CaLi2Na2P2 (R-3m, no. 166) by WC => mean electron effective mass 0.46 m_e
In4NAs2Sb (I-42m, no. 121), at 0.5 GPa by r2SCAN meta-GGA (remark: without LO-TO splitting) => highest zone-center phonon frequency 480 cm-1
PbSnSrTe3 (Imm2, no. 44) by DFT (PBEsol) => formation energy -0.78 eV/atom
RhV8 (I4/mmm, no. 139), uniaxially strained by +2.4% along [001] by PET-OMat-S (machine-learned potential) => lowest optical phonon at the zone centre (negative if imaginary) 140.0 cm⁻¹
Bi2ScO4Br (P4/mmm, no. 123) by DFT (PBEsol) => volume 16.1 Å³/atom
scheelite lutetium orthovanadate by r2SCAN meta-GGA => lattice constant a 4.970 Å, lattice constant c 10.99 Å, density 7.093 g/cm³, mean distance to the nearest neighbour 1.820 Å, shortest distance from V to its first shell of neighbours 1.724 Å, longest distance from V to its first shell of neighbours 1.724 Å; vs measured: LuVO4 (zircon type, I41/amd): density 6.23 g/cm³
GaCuV2 (Pmmm, no. 47) by DFT (PBEsol) => density of states within about 0.2 eV of the Fermi level 0.820 states/eV per atom, mean Fermi velocity 3.074 10⁵ m/s, shear modulus (Hill average) 65.68 GPa, Young's modulus (Hill average) 175.4 GPa, Drude plasma energy (mean over directions) 4.737 eV, resistivity times mean free path, ρλ (mean over directions) 8.438 10⁻¹⁶ Ω m²
molybdenum disilicide (P4/mmm, no. 123), in the FeSi2 lattice by DFT-LDA (remark: without LO-TO splitting) => highest zone-center phonon frequency 706 cm-1; vs measured: unstrained MoSi2 (I4/mmm): highest zone-centre phonon 440 cm⁻¹ (Raman scattering)
ScCuS2 (P3m1) by SevenNet-0+D3(BJ) (machine-learned potential) (remark: without LO-TO splitting) => highest zone-center phonon frequency 352 cm-1
GeSe2O6 (P21/c, no. 14), -1% equibiaxial strain in (100) by HSE06 hybrid DFT => calculated band gap 5.86 eV; vs measured: unstrained GeSe2O6 (P21/c): band gap 5.27 eV (powder, optical diffuse reflectance)
Zn3CdSSe2Te (P1) by PET-OMat-S (machine-learned potential) => formation energy -0.63 eV/atom
dolomite-type MgSrC2O6, +2% biaxial strain in (0001), no Poisson relaxation by DFT (PBEsol) => lowest optical phonon at the zone centre (negative if imaginary) 96.10 cm⁻¹, mean electronic relative permittivity 2.744, long-wavelength refractive index (mean over directions) 1.656, birefringence (extraordinary less ordinary index) -0.188